First-principles data

With SCAN, we obtain for ordered Hf0.5Ti0.5SeTe (space group P3m1, no. 156) a density of states within about 0.2 eV of the Fermi energy of 0.279 states/eV per atom.
Experimentally, NaNbO3 (R3c) has a volume of 11.93 Å³/atom (84 K, diffraction). With PBE+D3(BJ)-ATM, we obtain for rhombohedral sodium niobate (space group R3c, no. 161) an average volume per atom of 12.1 Å³/atom.